Rb4SnO4 (P-1); MACE-MPA-0 (machine-learned potential); volume: 24 Å³/atom; vs experiment: volume 22.45 Å³/atom (293 K, diffraction)
Cd₄SeS₃ (Pm-3m, #221); revTPSS; volume: 21 Å³/atom